First-principles data

orthorhombic NbBiPb2O6 (Pmm2, orthorhombic) / DFT (LDA) (remark: doubtful: it includes the strain energy of another functional's geometry) / energy of formation -1.90 eV per atom
β-quartz SiO2 / HSE06@PBE / calculated band gap 7.53 eV [measured: SiO2 (phase not stated): band gap = 9.0 eV (300 K)]
CrNbCSi (R3m), at 1.5 GPa / DFT-PBEsol / density of states within about 0.2 eV of the Fermi level 0.928 states/eV per atom / mean Fermi velocity 2.624 10⁵ m/s / spin polarisation near the Fermi level -9.41 % / largest spin moment on one atom 0.265 μB
cubic CoFe7 (Im-3m, cubic), +1% (001) biaxial strain / SevenNet-l3i5 (machine-learned potential) / volume 11.7 Å³ per atom
tetragonal TiBaO3 (P4mm, tetragonal), +2.4% (100) biaxial strain / PET-OMAD-S (machine-learned potential) / energy relative to the unstrained cell 8.875 meV/atom / mean in-plane stress, positive in tension 4.386 GPa
rhombohedral ZnMgSe2 (R-3m, rhombohedral), uniaxial strain ε = +2% along [0001] / DFT-PBE (remark: without LO-TO splitting) / top optical phonon 255 cm⁻¹
Mg4STe3 (P-4m2), +1.5% biaxial strain in the (001) plane / DFT (r2SCAN) / volume 30.7 Å³ per atom
In2AlPAs2 (Cm) / DFT-PBE / hole mass (harmonic mean over directions) 0.093 m_e
tetragonal Mn3Se2 (P4mm, tetragonal) / DFT-PBEsol / density 7.112 g/cm³ / mean distance to the nearest neighbour 2.399 Å / lattice constant a 3.602 Å / lattice constant c 5.807 Å / mean distance from the Mn site to its first shell of neighbours 2.514 Å
Nb2Se3Te, sheet / DFT-PBE (remark: doubtful) / work function 5.40 eV
wurtzite BeO / PBE+D3 / volume 6.9 Å³ per atom [measured: volume = 6.90 Å³/atom (diffraction)]
tetragonal Al2InScN4 (P-42m, tetragonal) / PET-OMAD-S+D3(BJ) (machine-learned potential) / elastic constant C44 84.30 GPa / Poisson's ratio (Hill average) 0.318 / longitudinal speed of sound in a polycrystal 7.633 km/s / transverse speed of sound in a polycrystal 3.941 km/s / elastic Debye temperature 569.5 K
orthorhombic AuInO (Cmme, orthorhombic) / WC / density of states within about 0.2 eV of the Fermi level 0.072 states/eV per atom
orthorhombic Sn2FeMn5 (Amm2, orthorhombic), -1.2% (010) biaxial strain / PET-OMat-S (machine-learned potential) / volume 13.7 Å³ per atom
trigonal NbLiO3 / DFT (LDA) / energy of formation -2.96 eV per atom [measured: formation enthalpy = -1365.2 kJ/mol (hexagonal, 298 K)]
In2GaN3 (I4/mmm), on the lattice of Sc2GaN3 / DFT-PBE (remark: doubtful) / mean electron mass 0.27 electron masses
ZrSi4CGe4 (R3m) / DFT (LDA) / volume 19.1 Å³ per atom
orthorhombic Pb2ZrO6 (C222, orthorhombic) / HSE06@PBE / calculated smallest direct gap 3.012 eV
rhombohedral Co3IrSi4 (R3, rhombohedral), -3% biaxial (0001) strain at constant perpendicular cell length / MACE-MPA-0 (machine-learned potential) / lowest optical phonon at the zone centre (negative if imaginary) 164.1 cm⁻¹
orthorhombic SnGeSi2O8 (Cmm2, orthorhombic), +1.6% (100) biaxial strain / rigid-ion Morse (force field) / energy relative to the unstrained cell 7.626 meV/atom / mean in-plane stress, positive in tension 7.876 GPa
Se (Pm-3m) / DFT-PBE / density of states within about 0.2 eV of the Fermi level 0.498 states/eV per atom / mean Fermi velocity 15.79 10⁵ m/s
trigonal Mo2V2SSe7 (P3m1, trigonal) / r2SCAN+rVV10 / density of states within about 0.4 eV of the Fermi level 0.179 states/eV per atom / spin polarisation near the Fermi level -10.56 % / largest spin moment on one atom 1.105 μB
KLiO (I4/mmm) / PET-OMAD-S (machine-learned potential) / bulk modulus 29 GPa
monoclinic SnGe9 (Cm, monoclinic) / DFT-PBEsol / volume 24.2 Å³ per atom